According to PBE, CuAu-type NiPt has a DOS near E_F (about ±0.2 eV) of 1.466 states/eV per atom, a Fermi velocity averaged over the Fermi surface of 3.294 10⁵ m/s, a spin polarization around the Fermi energy of -54.82 % and a max. atomic spin moment m_s of 0.751 μB. Experimentally, Ni0.5Pt0.5 (alloy, Fm-3m) has an ordered moment of 0.28 μB (for Ni, magnetic diffuse neutron scattering). According to HSE06, a 2D slab of WSeTe has a computed minimum direct band gap of 1.750 eV. At the PBEsol level, TaNbAl6 [P4/mmm] (-0.5% biaxial strain in the (001) plane) shows a V/N of 15.5 Å^3/atom. At the PBE level, Pb2Cd2SeTe3 [Pmmm] shows a V/N of 31.0 Å^3/atom. According to SevenNet-l3i5 (machine-learned potential), LiCuBr2 [P4/mmm] has an incompressibility of 36 GPa. At the rigid-ion Morse (force field) level, Ca2SiO4 [P21/c] (-4.5% uniaxial strain along [100], other dimensions held) shows a strain energy of 15.72 meV per atom and a uniaxial stress σ (positive in tension) of -8.339 GPa. At the PBEsol level, tetragonal LiInO2 (at 5 GPa) shows a minimum optical phonon frequency ω_min at the Γ point (imaginary modes negative) of 143.1 cm-1, a mean high-frequency relative permittivity of 4.388, a direction-averaged n(0) of 2.095 and a birefringence (n_e − n_o) of -0.028. According to PBE, HfZrN2 [P4/mmm] has a Debye temperature Θ_D from the average sound velocity of 556.7 K.